First-principles data

## O5 Sr4 Zn1 [I4]
HSE06 hybrid DFT results
mean atomic volume: 15.9 Å^3/atom

## Li5 P1 Se1 [P4/mmm]
DFT (PBEsol) results
mean atomic volume: 14.9 Å^3/atom

## Ce2PdIn8 [P4/mmm], -3% uniaxial strain along [100]
PET-OMat-S (machine-learned potential) results
mean atomic volume: 24.8 Å^3/atom

## Cr1 P1 Te3 [C2/m]
rev-vdW-DF2 results
mean atomic volume: 27.0 Å^3/atom

## Bi1 In4 P3 [I$\bar{4}$2m]
HSE06 hybrid DFT results
mean atomic volume: 28.3 Å^3/atom

## Pt6 Sb1 Zn1 [P4/mmm], -2.4% biaxial strain in the (001) plane
PET-OMat-S (machine-learned potential) results
mean atomic volume: 15.7 Å^3/atom

## As2 C1 Sc4 [I4/mmm]
r²SCAN+SOC results
mean atomic volume: 18.7 Å^3/atom

## Au1 Co4 Cu5 Hf6 [Amm2], at 8 GPa
DFT (PBEsol) results
mean atomic volume: 14.5 Å^3/atom

## Sn3Ge12Pb [P3m1], -0.5% uniaxial strain along [11-20]
optPBE-vdW results
mean atomic volume: 27.6 Å^3/atom

## Al1 N1 Zr3 [Cmcm], +1.5% uniaxial strain along [001]
r²SCAN+D3(BJ) results
mean atomic volume: 17.4 Å^3/atom

## Ga1 Sn1 Ti4 [P$\bar{6}$m2]
DFT (PBEsol) results
mean atomic volume: 16.7 Å^3/atom

## Co1 Ni2 Pt1 Si4 [I4mm], -1.2% biaxial strain in the (001) plane
HSE06 hybrid DFT results
mean atomic volume: 11.8 Å^3/atom

## N5 Ti4 Zr1 [I4/mmm]
r2SCAN meta-GGA results
mean atomic volume: 10.1 Å^3/atom

## C1 Ge2 Mo1 W1 Y2 [Cm], +3% uniaxial strain along [001]
r2SCAN meta-GGA results
mean atomic volume: 18.3 Å^3/atom

## Ge2 Ni2 Pd1 W1 [P4mm]
r²SCAN+rVV10 results
mean atomic volume: 13.4 Å^3/atom

## Nb4 Ni9 Ti2 [C2/m]
MACE-MPA-0 (machine-learned potential) results
mean atomic volume: 13.5 Å^3/atom

## RbTlCu4Cl4I2 [Pm]
r2SCAN meta-GGA results
mean atomic volume: 26.3 Å^3/atom

## S [P2$_{1}$/c], -2.4% biaxial strain in the (100) plane
rev-vdW-DF2 results
mean atomic volume: 23.4 Å^3/atom
experimental value: unstrained S (P21/c): volume 24.30 Å³/atom (diffraction)

## BeO [P42/mnm], +2% biaxial strain in the (100) plane
Tersoff (force field) results
mean atomic volume: 8.2 Å^3/atom
experimental value: unstrained BeO (P42/mnm): volume 6.97 Å³/atom (diffraction)

## Co2 O3 Sr1 [Cmmm]
DFT (PBEsol) results
mean atomic volume: 12.6 Å^3/atom

## As4 Mn1 Rh3 [Pm]
r2SCAN meta-GGA results
mean atomic volume: 15.8 Å^3/atom

## Au1 Ga3 Zr2 [R$\bar{3}$m], +1.2% biaxial strain in the (11-20) plane
DFT (PBEsol) results
mean atomic volume: 17.4 Å^3/atom

## gray As [R-3m], +1.5% uniaxial strain along [11-20]
DFT-LDA results
mean atomic volume: 20.5 Å^3/atom
experimental value: unstrained As (R-3m): volume 21.33 Å³/atom (78 K, diffraction)

## Al1 In4 P4 Sb1 [Imm2]
MS0 results
mean atomic volume: 26.3 Å^3/atom